Simulation summary

At the rSCAN level, Pb2 S1 Se1 (R-3m) shows a calculated Eg of 0.65 eV. In the lab, PbS0.5Se0.5 (alloy, Fm-3m) shows a band gap of 0.33 eV (300 K).